{"formula": "TaP (tantalum monophosphide)", "sg": "P6_3/mmc", "experiment": "TaP (I41md): highest zone-centre phonon = 411 cm⁻¹ (single crystal, Raman at room temperature)", "xc": "DFT (PBEsol)", "remark": "without LO-TO splitting", "highest optical phonon frequency at Γ [cm⁻¹]": 431}
{"formula": "K4PtNiH4", "sg": "P4/mmm", "xc": "MACE-MPA-0+D3(BJ) (machine-learned potential)", "remark": "without LO-TO splitting", "highest optical phonon frequency at Γ [cm⁻¹]": 1963}
{"formula": "GaAlP2", "sg": "P3m1", "xc": "PBE+D3(BJ)", "remark": "without LO-TO splitting", "highest optical phonon frequency at Γ [cm⁻¹]": 446}
{"formula": "B2NP", "sg": "P3m1", "case": "-1% uniaxial strain along [1-100]", "xc": "GFN1-xTB (tight binding)", "remark": "without LO-TO splitting", "highest optical phonon frequency at Γ [cm⁻¹]": 943}
{"formula": "InGaPAs", "sg": "P-4m2", "case": "+1.5% biaxial strain in the (001) plane, other dimensions held", "xc": "PET-MAD-S 1.6 (machine-learned potential)", "remark": "without LO-TO splitting", "highest optical phonon frequency at Γ [cm⁻¹]": 330}
{"formula": "ScAl3O6", "sg": "R-3", "xc": "DFT (PBEsol)", "remark": "without LO-TO splitting", "highest optical phonon frequency at Γ [cm⁻¹]": 704}
{"formula": "In7NP6", "sg": "Imm2", "xc": "GFN1-xTB (tight binding)", "remark": "without LO-TO splitting", "highest optical phonon frequency at Γ [cm⁻¹]": 407}
{"formula": "MnI2", "sg": "P-3m1", "case": "at 4 GPa", "xc": "DFT-LDA", "remark": "not the ground state; without LO-TO splitting", "highest optical phonon frequency at Γ [cm⁻¹]": 209}
{"formula": "AlBNAs", "sg": "P-6m2", "xc": "r²SCAN+D3(BJ)", "remark": "without LO-TO splitting", "highest optical phonon frequency at Γ [cm⁻¹]": 974}
{"formula": "TlInN2", "sg": "Cm", "xc": "DFT-LDA", "remark": "without LO-TO splitting", "highest optical phonon frequency at Γ [cm⁻¹]": 565}
{"formula": "Cu2InScO4", "sg": "P2/m", "xc": "MACE-MPA-0 (machine-learned potential)", "remark": "without LO-TO splitting", "highest optical phonon frequency at Γ [cm⁻¹]": 620}
{"formula": "Si2CGe", "sg": "P3m1", "xc": "DFT (PBEsol)", "remark": "without LO-TO splitting", "highest optical phonon frequency at Γ [cm⁻¹]": 706}
{"formula": "Fe2CoPd", "sg": "P4/mmm", "case": "-3% biaxial strain in the (001) plane", "xc": "PET-OMat-S (machine-learned potential)", "remark": "without LO-TO splitting", "highest optical phonon frequency at Γ [cm⁻¹]": 236}
{"formula": "double perovskite caesium silver indium bromide", "sg": "Fm-3m", "case": "at 1.5 GPa", "xc": "DFT (PBE)", "remark": "without LO-TO splitting", "highest optical phonon frequency at Γ [cm⁻¹]": 169}
{"formula": "Na2AgI3", "sg": "P-3m1", "xc": "r2SCAN meta-GGA", "remark": "without LO-TO splitting", "highest optical phonon frequency at Γ [cm⁻¹]": 176}
{"formula": "SrGa2 (strontium digallide)", "sg": "P6/mmm", "case": "-3% uniaxial strain along [1-100]", "xc": "DFT (PBEsol)", "remark": "without LO-TO splitting", "highest optical phonon frequency at Γ [cm⁻¹]": 243}
{"formula": "CdSn2MgO4", "sg": "Imm2", "xc": "MACE-MPA-0 (machine-learned potential)", "remark": "without LO-TO splitting", "highest optical phonon frequency at Γ [cm⁻¹]": 509}
{"formula": "w-boron nitride", "sg": "P6_3mc", "experiment": "BN (hexagonal, P63/mmc): highest zone-centre phonon = 1370 cm⁻¹ (Lorentz oscillator parameters from literature infrared data)", "xc": "DFT (PBEsol)", "remark": "without LO-TO splitting", "highest optical phonon frequency at Γ [cm⁻¹]": 1116}
{"formula": "AgBr (silver monobromide)", "sg": "Fm-3m", "case": "on the lattice of AgCl", "experiment": "unstrained AgBr (Fm-3m): highest zone-centre phonon = 85 cm⁻¹ (25 K, far-infrared reflection)", "xc": "DFT (PBEsol)", "remark": "without LO-TO splitting", "highest optical phonon frequency at Γ [cm⁻¹]": 132}
{"formula": "CsAsBr4", "sg": "Cmmm", "xc": "DFT-LDA", "remark": "without LO-TO splitting", "highest optical phonon frequency at Γ [cm⁻¹]": 212}
{"formula": "ordered AgGa0.5Al0.5O2", "sg": "C2/m", "xc": "DFT (PBEsol)", "remark": "without LO-TO splitting", "highest optical phonon frequency at Γ [cm⁻¹]": 581}
{"formula": "SrSiCO", "sg": "P3m1", "xc": "SevenNet-l3i5 (machine-learned potential)", "remark": "without LO-TO splitting", "highest optical phonon frequency at Γ [cm⁻¹]": 998}
{"formula": "tetragonal tungsten silicide", "experiment": "WSi2 (I4/mmm): highest zone-centre phonon = 450 cm⁻¹ (film, Raman scattering)", "xc": "PET-OMat-S (machine-learned potential)", "remark": "without LO-TO splitting", "highest optical phonon frequency at Γ [cm⁻¹]": 434}
{"formula": "CsCl-type rubidium iodide", "case": "+1% biaxial strain in the (001) plane", "experiment": "RbI (Fm-3m): highest zone-centre phonon = 76 cm⁻¹ (film, far-infrared transmission)", "xc": "RPBE", "remark": "without LO-TO splitting", "highest optical phonon frequency at Γ [cm⁻¹]": 34}